Simulation summary

RuCo2CuRh2Al6 (Pmm2)
functional: BLYP
remark: doubtful: it includes the strain energy of another functional's geometry
formation energy per atom: -0.68 eV atom⁻¹

NbMo2Se4Te2 (P-6m2)
functional: rev-vdW-DF2
DOS near EF (about ±0.2 eV): 0.446 states/eV per atom
electron spin polarization in an energy window around EF: -8.29 %
maximum spin magnetic moment on a single atom: 0.234 μ_B

KAgO2 (C2/m)
functional: GGA-PBEsol
longitudinal wave speed cL in a polycrystal: 3.966 km s⁻¹
speed of sound (shear waves, polycrystal): 1.965 km s⁻¹
Debye temperature ΘD from the average sound velocity: 259.3 K

K2CaMn2Te4 (Cm)
functional: GGA-PBEsol
calculated min. direct gap: 1.133 eV

C11H13ClN2O (P-1), +1% uniaxial strain along [100]
functional: HSE06+D3
calculated min. direct gap: 4.194 eV

YCoZn4 (F-43m), at 2.5 GPa
functional: r²SCAN
CBM effective mass: 0.75 mₑ

ordered Zr0.5Ti0.5SnS4 (C2/m)
functional: r²SCAN
CBM effective mass: 0.27 mₑ

BaLa2MnS5 (I4/mcm), spins ferromagnetic
functional: HSE
calculated band gap Eg: 1.96 eV

Mg3SSeTe (Imm2)
functional: GGA-PBEsol
remark: doubtful
directionally averaged hole effective mass (harmonic mean): 0.703 mₑ

Ba2CoZnO2S2 (P3m1), +1.2% biaxial strain in the (0001) plane
functional: r²SCAN
CBM effective mass: 2.53 mₑ

Pb3HgS4 (Pmm2)
functional: WC
remark: doubtful: it includes the strain energy of another functional's geometry
formation energy per atom: -0.40 eV atom⁻¹

BaEuIrZn6 (P3m1)
functional: HSE
calculated band gap Eg: 0.00 eV

Hf3Ti3CoSeS (P-6), +1.6% biaxial strain in the (0001) plane
functional: PET-OMAD-S (machine-learned potential)
strain energy: 4.934 meV/atom
mean in-plane stress (negative in compression): 3.196 GPa

FeCo10Ni (Pmm2), at 15 GPa
functional: HSE
mean atomic volume: 10.6 Å^3/atom

L10 CoPt (P4/mmm), +2.25% shear strain between [100] and [001]
functional: HSE
remark: doubtful: it relaxed to a cell whose proportions differ from the given one's by over 8%
net spin moment: 1.33 μB per atom
experimental value: unstrained CoPt (P4/mmm): net moment 1.2 μB/atom

Li6MoO6 (R-3)
functional: GGA-PBEsol
static dielectric constant κ: 18.3

NbMoMgC (P-3m1)
functional: PET-OMAD-S (machine-learned potential)
formation energy per atom: -0.18 eV atom⁻¹

PdPt2NiGe2 (P3m1)
functional: GGA-PBEsol
mean atomic volume: 14.7 Å^3/atom

BaScCuSe3 (Cmcm)
functional: r²SCAN
maximum first-shell Sc–neighbour separation r_max: 2.769 angstrom

delta-molybdenum mononitride (P63mc), at 10 GPa
functional: GGA-PBEsol
DOS near EF (about ±0.4 eV): 0.404 states/eV per atom

C52H32N6 (P-1)
functional: vdW-DF3-opt1
remark: doubtful: the cell isn't fully relaxed
calculated min. direct gap: 1.383 eV

MgTi3Fe4 (R-3m)
functional: EAM (force field)
mean atomic volume: 14.8 Å^3/atom

ordered Rb0.5Li1.5S (C2/m)
functional: r²SCAN
mean atomic volume: 20.6 Å^3/atom

BiGaTe3 (R3m)
functional: PET-OMAD-S (machine-learned potential)
remark: without LO-TO splitting
highest optical phonon frequency at Γ: 138 cm^-1

Sc5As4S (I4/mmm)
functional: r²SCAN
single-crystal elastic constant C33: 212.8 GPa
single-crystal elastic constant C44: 52.54 GPa
ν_VRH: 0.221
longitudinal wave speed cL in a polycrystal: 6.233 km s⁻¹
speed of sound (shear waves, polycrystal): 3.732 km s⁻¹
Debye temperature ΘD from the average sound velocity: 453.1 K

hexagonal promethium(III) oxide
functional: GAM
mean atomic volume: 15.6 Å^3/atom

InSH (Pm), -2% uniaxial strain along [001]
functional: TPSSh
calculated band gap Eg: 2.62 eV

V3GeN (Cmcm), +1.2% biaxial strain in the (001) plane
functional: r²SCAN
unit-cell edge length a: 3.066 angstrom
b-axis length: 10.15 angstrom
c: 7.656 angstrom
calculated density: 6.677 g/cm3
average nearest-neighbor distance: 2.104 angstrom
minimum first-shell coordination distance d_min of V: 1.952 angstrom

TaTiW2 (Pm-3m)
functional: GGA-PBEsol
mean atomic volume: 16.1 Å^3/atom

KFeSe2 (C2/c), +1.5% biaxial strain in the (001) plane, other dimensions held
functional: GGA-PBEsol
net spin moment: 0.00 μB per atom

TiTaW3 (Fmm2)
functional: r²SCAN
DOS near EF (about ±0.2 eV): 0.851 states/eV per atom

Y3Pd3Al2Cd (Amm2)
functional: GGA-PBEsol
DOS near EF (about ±0.2 eV): 0.669 states/eV per atom